Relaxed structures from a DFT study of Sc on Hf's site in HfO2 (P21/c)

They can include metastable forms and reference structures, such as a clean host or a free molecule. Learned potentials proposed many of the starting structures, and made any amorphous part.

A periodic cell (Hf23O48Sc, charge +3), relaxed in HSE06 with forces of up to 0.12 eV/Å left:
72
Lattice="5.9776 -5.1817 -5.2301 5.9776 5.1817 -5.2301 3.3847 0 10.4407" pbc="T T T"
O 8.489 0.929 -7.022
Hf 10.154 -0.24 -6.763
Hf 7.304 2.416 -6.283
O 9.008 -1.721 -6
O 10.814 1.273 -5.322
O 6.145 3.915 -5.167
O 6.216 -1.263 -5.111
O 11.359 -1.251 -5.149
O 7.979 -3.415 -4.353
O 8.021 1.833 -4.308
Hf 9.851 2.628 -4.185
Hf 9.859 -2.34 -4.137
Sc 6.432 -4.956 -3.867
Hf 6.864 0.221 -3.693
Hf 12.049 0.17 -3.734
O 8.582 -0.907 -3.453
O 10.451 1.243 -2.732
O 5.31 1.35 -2.707
O 5.322 -3.762 -2.649
O 10.928 -1.358 -2.537
O 5.776 -1.257 -2.516
O 5.759 3.866 -2.52
O 12.804 0.926 -1.931
O 7.626 0.839 -1.796
O 2.483 0.914 -1.735
Hf 14.452 -0.235 -1.578
Hf 4.202 -0.166 -1.497
Hf 9.342 -0.235 -1.546
Hf 6.347 -2.658 -1.083
Hf 6.476 2.392 -1.126
O 8.187 -1.852 -0.932
O 8.239 3.489 -0.867
O 2.995 -1.585 -0.592
O 10.011 1.242 -0.132
O 4.872 1.268 -0.089
O 5.402 -1.282 0.08
O 10.427 -1.277 0.095
O 7.248 -3.612 0.568
O 7.202 1.726 0.761
O 12.339 1.66 0.752
Hf 8.886 -2.409 1.041
Hf 8.934 2.762 1.08
Hf 6.05 0.248 1.505
Hf 11.108 0.211 1.517
O 7.689 -0.939 1.776
O 12.828 -0.872 1.814
O 7.749 4.256 1.79
O 2.327 -0.299 2.125
O 9.557 -3.833 2.471
O 4.436 1.298 2.514
O 9.546 1.328 2.486
O 4.836 -1.408 2.644
O 10.022 -1.315 2.702
O 10.054 3.842 2.721
O 1.857 0.498 3.061
O 6.744 0.867 3.38
Hf 8.468 -0.202 3.681
Hf 3.662 -0.289 3.879
Hf 5.634 -2.884 4.134
Hf 10.631 -2.742 4.076
Hf 5.601 2.393 4.142
O 7.251 -1.659 4.446
O 7.25 3.498 4.424
O 9.047 -3.866 5.042
O 4.064 1.232 5.15
O 9.153 1.252 5.104
O 4.595 -1.302 5.383
O 6.345 1.688 6.025
Hf 7.999 -2.325 6.301
Hf 8.023 2.784 6.304
Hf 5.163 0.226 6.809
O 6.815 -0.91 7.136
